DFT results

CeClTe (P4/nmm) (evaluated at temperature T = 600 K) was studied in r2SCAN+rVV10, where its median free path (heat carriers) equals 5.4 nm, its median speed (heat carriers) equals 2.2 km/s and its median lifetime (heat carriers) equals 2.9 ps. Na2CaP4O12 (P4/nbm) was studied in r²SCAN, where its volume equals 12 Å³ per atom. Measurements on Na2CaP4O12 (P4/nbm) find a volume of 11.83 Å³/atom (diffraction). cubic Laves phase Cr2Ta was studied in r²SCAN, where its strongest Raman line equals 153 cm-1. Within r²SCAN, BrO4Y3 (Cmcm) (evaluated at temperature T = 300 K) is found to have a cubic forces at classical thermal displacements percent of harmonic of 15, a four phonon percent of heat carrying phonons scattering of 9 and a tunnelling percent of conductivity of 4. Within r²SCAN, LaSb3O9 (Cmcm) is found to have a mean on site force constant (La) of 149 N/m, a mean on site force constant (Sb) of 587 N/m and a mean on site force constant (O) of 241 N/m. Within r²SCAN, In2LaNi2 (C2/m) is found to have an electron phonon coupling lambda of 0.35, a three lowest branches share of lambda of 32 %, a superconducting temperature of 0.00 K, a superconducting temperature anisotropic of 0.10 K, a Sommerfeld coefficient with phonon enhancement of 8.7 mJ/(K² mol of formula units) and a states of both spins at Fermi level of 0.55 per eV per atom. Within r²SCAN, GeKNaO3 (Pna21) is found to have a largest longitudinal e of 1.04 C/m², a largest longitudinal d of 17.3 pC/N, a largest shear d of 19.2 pC/N, a size of hydrostatic d of 8.9 pC/N, a largest longitudinal g of 170 mV m/N and a largest thickness coupling k2 of 14.9 %. Within r²SCAN, Bi2O5Si (Cmc21) (evaluated at temperature T = 300 K) is found to have a lattice thermal conductivity (a) of 1.1 W/(m K), a lattice thermal conductivity (b) of 1.7 W/(m K) and a lattice thermal conductivity (c) of 3.2 W/(m K). GeHg2Se4 (I-4) was studied in HSE06+SOC, where its undoped carriers of each sign (600 K) equals 2e+14 per cm³ and its undoped carriers of each sign (900 K) equals 1.9e+16 per cm³. Within HSE06+SOC, n-type carriers in Cu2HgS2Se2Sn (Fmm2) is found to have a Seebeck coefficient at 900 K (doping 1e+18 per cm³) of -258 μV/K, a Seebeck coefficient at 900 K (doping 1e+19 per cm³) of -180 μV/K and a Seebeck coefficient at 900 K (doping 1e+20 per cm³) of -85 μV/K. Ge2Lu2O7 (C2/m) was studied in r²SCAN, where its static dielectric constant equals 14. Cs3Nb2Cl9 (P63/mmc) (at 300 K) was studied in r2SCAN+rVV10, where its cubic forces at classical thermal displacements percent of harmonic equals 21, its four phonon percent of heat carrying phonons scattering equals 13 and its tunnelling percent of conductivity equals 19.